Computed values

[DFT-LDA] NbAs2 (niobium diarsenide) (space group No. 12), (100) surface, thickness t = 16.3 Å: calculated energy gap = 0.0 eV; vs measured: bulk NbAs2 (C2/m): band gap 0 eV (a metal, no gap)